Formula & Space group & Case & lab value & Functional & Result \\
\hline
TiZr$_{2}$SiO$_{8}$ & No. 35 & - & - & PBE0 & computed smallest valence-to-conduction band gap at the same k-point 4.494 eV \\
bcc cesium & - & -3% (111) biaxial strain & unstrained Cs (Im-3m): volume 111.66 Å³/atom (78 K, diffraction) & PBE & average volume per atom 113.0 Å3/atom \\
In5Al3P7As & Cm & - & - & PBE0@PBE & computed energy band gap 2.64 eV \\
ordered CsPbCl$_{1.5}$Br$_{1.5}$ & No. 47 & - & CsPbCl1.5Br1.5 (alloy, Pnma): band gap 2.6 eV (diffuse reflectance) & HSE06@PBE & computed energy band gap 2.08 eV \\
Bi$_{3}$AgNa$_{2}$S$_{6}$ & No. 12 & -0.5% (001) biaxial strain & - & PBE & CBM effective mass 0.24 m₀ \\
bismuth pyrotitanate (Bi$_{2}$Ti$_{2}$O$_{7}$) & No. 227 & - & band gap 2.8 eV (pyrochlore, approximate) & r2SCAN & computed energy band gap 3.06 eV \\
GST124 (GeSb$_{2}$Te$_{4}$) & - & isolated sheet & - & PBE0@PBE & computed energy band gap 1.57 eV \\
cubic cesium lead trifluoride & No. 221 & - & - & LDA & CBM effective mass 0.41 m₀ \\